compound & symmetry & functional & formation energy [eV/atom] & experimental value \\
\hline
K2MgSc2S5 & P3m1 & r2SCAN+rVV10 & -2.0 & - \\
NdCrO3 & Pnma & r²SCAN & -3.2 & - \\
BiSeI & P3m1 & HSE06+D3 & -0.5 & BiSeI (Pnma): formation enthalpy -102.4 kJ/mol (powder, 298 K, EMF with an ionic-liquid electrolyte) \\
ThOsAl2P & I4mm & r²SCAN & -0.8 & - \\